{"formula": "Br", "sg": "I4/m", "xc": "rev-vdW-DF2", "volume [Å^3/atom]": 35.5, "experimental value": "Br (Cmce): volume 32.57 Å³/atom (123 K, diffraction)"}